LaPdIn (P-62m): theory against experiment

### Lattice constant c
| source | value | notes |
|---|---|---|
| expt. | 4.144 Å | hexagonal ZrNiAl-type, 300 K, powder XRD |
| r2SCAN | 4.237 Å | calculated |
| PBE | 4.234 Å | calculated |

### Electron-phonon coupling
| source | value | notes |
|---|---|---|
| expt. | 0.57 | polycrystal, by McMillan's formula, McMillan formula from Tc and calorimetric Debye temperature |
| expt. | 0.48 | polycrystal, by McMillan's formula, McMillan formula from Tc and calorimetric Debye temperature |
| linear response in r2SCAN | 1.1 | calculated |

### Lattice constant a
| source | value | notes |
|---|---|---|
| expt. | 7.729 Å | Fe2P type |
| expt. | 7.738 Å | hexagonal ZrNiAl-type, 300 K, powder XRD |
| r2SCAN | 7.701 Å | calculated |
| PBE | 7.751 Å | calculated |

### Debye temperature
| source | value | notes |
|---|---|---|
| expt. | 195 K | hexagonal ZrNiAl-type, ceramic, calorimetric, low-temperature specific heat |
| MACE-MPA-0 (machine-learned potential) | 211.2 K | calculated |
| r2SCAN | 197 K | calculated |